When neutral V_Se (site 3 of 3) in SnHfSSe3 (P3m1) (24 atoms per supercell) is calculated with WC (remark: doubtful: the moment doesn't fit the electron count, so bands are partly filled on this k-mesh), the net spin magnetisation per cell is 1.448 μ_B and the largest atomic spin magnetic moment is 0.175 μ_B.
We ran PBE on B_Si (site 3 of 3) in open-framework Si (Si24) (1 out of 36) (remark: doubtful) and found that its calculated widest DOS gap near the Fermi level EF is 0.376 eV. Experiment gives undoped Si (Cmcm) a band gap of 1.29 eV (powder, optical absorption edge).
When CoFe7 (I4/mmm) ((001) biaxial strain, ε∥ = -2.4%) is calculated with PBE, the D(E) averaged from about 0.4 eV below to about 0.4 eV above EF is 0.852 states/eV per atom, the spin polarization ratio near the Fermi energy is 18.28 % and the largest atomic spin magnetic moment is 2.328 μ_B.
We ran r2SCAN on a (010)-oriented film of Ga (approx. thickness 12 Å, Hg instead of the outermost Ga) and found that its WF is 4.48 eV.
We ran PBE+D3(BJ) on an atomically thin sheet of 1T-TiSe2 (layer count 3) and found that its cleavage energy is 0.61 J/m2.
We ran optB88-vdW on the (100) facet of Te (Cmmm) (9.0 Å thick) (remark: doubtful) and found that its D(E) averaged from about 0.2 eV below to about 0.2 eV above EF is 0.768 states/eV per atom.
We ran GFN1-xTB (tight binding) on AlGa3SbAs3 (R3m) and found that its bulk modulus B0 is 58 GPa.
When an atomically thin sheet of Mo3S4Se2 (Cm) (layer number N = 1) is calculated with PBE+D3(BJ), the formation energy per atom is -0.80 eV atom⁻¹.